Calculated properties

compound & symmetry & case & method & remark & result & experimental value \\
\hline
monoclinic Pb$_{3}$SSe$_{2}$ & C2/c & - & DFT (PBEsol) & without LO-TO splitting & highest zone-center phonon 184 cm-1 & - \\
HfZrSnS2Te3Se & Cm & - & rVV10 & - & bulk modulus 25 GPa & - \\
monoclinic Zn$_{6}$SeTe$_{5}$ & Cm & - & SCAN+rVV10 & - & calculated widest gap near the Fermi level 1.242 eV; calculated gap between filled and empty levels 1.242 eV & - \\
monoclinic intermetallic LaY$_{5}$Bi$_{6}$(010) surface & C2/m & film thickness 20.0 Å & DFT (r2SCAN) & - & mean distance to the nearest neighbour 3.138 Å; distance between the film's outermost nuclei 18.49 Å; shortest distance between two atoms 3.040 Å & - \\
rhombohedral silver thallium oxide AgTlO$_{2}$(11-20) surface & R-3m & film thickness 6.9 Å & MGGAC & - & ionization potential 5.33 eV & - \\
orthorhombic ordered Hf$_{0.5}$Ti$_{0.5}$O$_{2}$ & Pnc2 & neutral Ti interstitial, 24-site supercell & DFT (PBEsol) & - & largest shift of a host atom 0.205 Å & - \\
InAlSe2 & C2/m & - & SevenNet-0 (machine-learned potential) & - & formation energy -0.68 eV/atom & - \\
orthorhombic AgGaSTe & I2$_{1}$2$_{1}$2$_{1}$ & Se on the Te site, substituted fraction x = 1/8 & hybrid DFT (HSE06) & doubtful: it includes the strain energy of another functional's geometry & substitution energy -0.43 eV & - \\
orthorhombic ordered Mn$_{2}$Ga$_{0.5}$Al$_{0.5}$(100) surface & Cmmm & film thickness 5.8 Å & hybrid DFT (HSE06) & doubtful & spin polarisation near the Fermi level 13.64 % & - \\
cubic intermetallic CoCuAl & F-43m & Zn on the Cu site, substituted fraction x = 1/8 & rMS-RPBEl & doubtful & net spin moment of the cell 10.58 μB & - \\
monoclinic intermetallic Ag$_{4}$Al$_{7}$(100) surface & C2/m & film thickness 9.1 Å & DFT-LDA & - & work function 4.23 eV & - \\
hexagonal intermetallic Ca$_{2}$Pd(10-10) surface & P-62m & film thickness 20.5 Å & DFT-LDA & doubtful: it includes the strain energy of another functional's geometry & surface energy 0.76 J/m2 & - \\
trigonal indium aluminum arsenide In$_{5}$AlAs$_{6}$ & P31m & - & DD-RSH-CAM & - & calculated widest gap near the Fermi level 0.832 eV; calculated gap between filled and empty levels 0.832 eV & - \\
monoclinic B$_{4}$P$_{2}$AsSb & Cm & - & DFT (PBEsol) & - & hole mass (harmonic mean over directions) 0.270 m_e; shear modulus (Hill average) 128.1 GPa; Young's modulus (Hill average) 296.0 GPa; Poisson's ratio (Hill average) 0.156; Vickers hardness (empirical estimate) 19.34 GPa & - \\
Nb5Se4 & I4/m & (101) surface, 9.7 Å film & hybrid DFT (HSE06) & - & calculated band gap 0.00 eV & bulk Nb5Se4 (I4/m): band gap = 0 eV (a metal, no gap) \\
trigonal intermetallic PdAgSn$_{2}$(11-20) surface & P-3m1 & film thickness 10.4 Å & DFT (r2SCAN) & - & surface energy 0.86 J/m2 & - \\
Ta2W3Mo2 & - & (10-11) film, about 11 Å thick (on the ordered crystal's own axes), with Nb for the outermost Ta & hybrid DFT (HSE06) & - & work function 3.81 eV & - \\
orthorhombic vanadium zinc aluminum carbide V$_{4}$ZnAlC$_{2}$ & Amm2 & - & DFT (r2SCAN) & - & lattice constant a 13.04 Å; lattice constant b 2.897 Å; lattice constant c 5.017 Å; density 5.609 g/cm³; mean distance to the nearest neighbour 2.181 Å; mean distance from V to its 3 nearest neighbours 2.002 Å & - \\
CrAs2 & Cmc21 & (010) surface, 17.0 Å film & BLYP+U & doubtful: it includes the strain energy of another functional's geometry & surface energy 0.20 J/m2 & - \\
monoclinic rhodium nickel boride Rh$_{3}$NiB$_{2}$ & C2/m & neutral B-site vacancy (6-fold site), 36-site supercell & DFT (PBEsol) & - & density of states within about 0.4 eV of the Fermi level 0.724 states/eV per atom & - \\
intermetallic HfTiNbSn & - & film with its surfaces parallel to the (110) planes, with a thickness of about 12 Å & DFT (r2SCAN) & - & work function 4.44 eV & - \\
tetragonal ThCuAsO(100) surface & P4/nmm & film thickness 7.9 Å & hybrid DFT (HSE06) & - & calculated smallest direct gap 0.633 eV & - \\
L11 PtCu & - & Au on the Pt site, substituted fraction x = 1/16 & DFT (r2SCAN) & - & lattice constant a 2.731 Å; lattice constant c 12.71 Å; mean distance from the doped site to its 12 nearest neighbours 2.708 Å; change in volume per atom 0.506 % & - \\
CuIn3 & P21/m & (010) surface, 3.9 Å film & DFT (PBEsol) & doubtful & density of states within about 0.2 eV of the Fermi level 0.886 states/eV per atom & - \\
tetragonal dirubidium manganese tetrachloride & I4/mmm & I on the Cl site (next to 1 Mn), substituted fraction x = 1/16 & PBEsol+DMFT & - & largest lasting moment of a d shell in the paramagnet 4.865 μB; largest instantaneous moment of a d shell 4.878 μB & - \\
tetragonal intermetallic Ir$_{5}$Rh$_{4}$Co(110) surface & P4/mmm & film thickness 7.6 Å & PET-OMat-S (machine-learned potential) & - & surface energy 2.69 J/m2 & - \\
Mo2GaC MAX phase & P63/mmc & Au substituting for Mo, 1 in 16 & r²SCAN+SOC & - & density of states within about 0.4 eV of the Fermi level 0.516 states/eV per atom & - \\
trigonal Cs$_{2}$SiH$_{6}$(11-20) surface & P-3m1 & film thickness 8.6 Å & PET-MAD-S 1.6 (machine-learned potential) & - & surface energy 0.35 J/m2 & - \\
tetragonal intermetallic Mg$_{14}$GaSn & P4/mmm & - & DFT (PBEsol) & - & density of states within about 0.4 eV of the Fermi level 0.409 states/eV per atom & - \\
D022 titanium trialuminide & - & Ag on the Ti site, substituted fraction x = 1/16 & DFT (PBEsol) & - & density of states within about 0.4 eV of the Fermi level 0.442 states/eV per atom & - \\
rhombohedral yttrium tin carbide Y$_{2}$SnC(11-20) surface & R-3m & film thickness 5.4 Å & r²SCAN+D3(BJ) & - & work function 2.69 eV & - \\
YbNiAl & P-62m & (10-10) surface, 17.1 Å film & hybrid DFT (HSE06) & - & work function 2.74 eV & - \\